* rhombohedral ordered Cd0.5Mg0.5S in No. 160: PBE mean atomic volume 24.5 Å^3/atom
* cubic tantalum carbide: r2SCAN mean atomic volume 11.1 Å^3/atom [experimental value: volume 11.04 Å³/atom (diffraction)]
* rhombohedral germanium selenide in No. 160: PET-OMat-S (machine-learned potential) mean atomic volume 23.9 Å^3/atom [experimental value: GeSe (Pnma): volume 22.91 Å³/atom (diffraction)]
* monoclinic zirconia in No. 14: PET-OMAD-S (machine-learned potential) mean atomic volume 11.6 Å^3/atom [experimental value: volume 11.74 Å³/atom (diffraction)]
* tetragonal Na2HgO2 in No. 139, at 7.5 GPa: PET-OMAD-S (machine-learned potential) mean atomic volume 13.6 Å^3/atom [experimental value: Na2HgO2 (I4/mmm) at ambient pressure: volume 15.49 Å³/atom (diffraction)]
* tetragonal ordered In0.5Ga0.5N in No. 115, -2.4% uniaxial deformation along [001]: PW91 mean atomic volume 13.7 Å^3/atom
* cubic Li3Au in No. 225: RPBE mean atomic volume 16.1 Å^3/atom [experimental value: volume 15.64 Å³/atom (diffraction)]
* InGa3As4 in I-42m: r2SCAN mean atomic volume 24.1 Å^3/atom
* HT-lithium cobalt oxide: PBEsol mean atomic volume 7.9 Å^3/atom [experimental value: volume 8.04 Å³/atom (298 K, diffraction)]
* PtAl4 in I4/mmm: PBE+rVV10L mean atomic volume 15.7 Å^3/atom
* L11 PtCu in R-3m: r2SCAN mean atomic volume 13.6 Å^3/atom
* cubic Nb (niobium) in No. 229, at 1.5 GPa: PET-OMAD-S (machine-learned potential) mean atomic volume 17.4 Å^3/atom [experimental value: Nb (Im-3m) at ambient pressure: volume 18.56 Å³/atom (diffraction)]
* tetragonal HfNbGe2 in No. 123: optB86b-vdW mean atomic volume 19.0 Å^3/atom
* SrIr2 in Fd-3m, +1.5% biaxial strain in the (001) plane: PBEsol mean atomic volume 18.8 Å^3/atom
* anatase TiO2 in I41/amd: PBE mean atomic volume 11.7 Å^3/atom [experimental value: volume 11.17 Å³/atom (diffraction)]
* tetragonal TaAs2 (tantalum diarsenide) in No. 139: PBEsol mean atomic volume 16.3 Å^3/atom
* rhombohedral ordered In0.25Al0.75Sb in No. 160: PBEsol mean atomic volume 30.6 Å^3/atom
* L10 NiCu: PBE mean atomic volume 11.3 Å^3/atom
* tetragonal ordered Sc0.5In0.5N in No. 123: PBE mean atomic volume 12.2 Å^3/atom
* tetragonal LaAlGe (lanthanum aluminum germanide) in No. 109, +3.6% (001) biaxial strain: PBEsol mean atomic volume 24.0 Å^3/atom [experimental value: unstrained LaAlGe (I41md): volume 23.23 Å³/atom (diffraction)]
* rock-salt hafnium carbide, at 4 GPa: PET-OMAD-S (machine-learned potential) mean atomic volume 12.0 Å^3/atom
* TiSb2 in I4/mcm, +1.5% biaxial strain in the (001) plane: r2SCAN mean atomic volume 22.1 Å^3/atom [experimental value: unstrained TiSb2 (I4/mcm): volume 21.42 Å³/atom (293 K, diffraction)]
* hexagonal LaPd2 in No. 191: PBE mean atomic volume 23.3 Å^3/atom
* Hf2ZrC3 in I4/mmm: PBEsol mean atomic volume 12.4 Å^3/atom
* trigonal TiWN in No. 156: MACE-MPA-0 (machine-learned potential) mean atomic volume 12.0 Å^3/atom
* cubic BeZn3Se4 in No. 215: r2SCAN mean atomic volume 21.3 Å^3/atom
* tetragonal ordered Zr0.5Ti0.5O2 in No. 119: rigid-ion Morse (force field) mean atomic volume 12.9 Å^3/atom
* tetragonal NbIr in No. 123: LDA mean atomic volume 15.2 Å^3/atom [experimental value: volume 15.65 Å³/atom (diffraction)]
* orthorhombic Al2Cu in No. 71: EAM (force field) mean atomic volume 15.3 Å^3/atom [experimental value: Al2Cu (I4/mcm): volume 14.96 Å³/atom (diffraction)]
* orthorhombic Ti2NbTaN4 in No. 65: r2SCAN mean atomic volume 10.1 Å^3/atom
* rhombohedral antimony, -2.25% (10-10) biaxial strain: PBEsol mean atomic volume 29.0 Å^3/atom [experimental value: unstrained Sb (R-3m): volume 30.21 Å³/atom (299 K, diffraction)]
* B2 CoGa: PBEsol mean atomic volume 11.5 Å^3/atom [experimental value: volume 11.92 Å³/atom (diffraction)]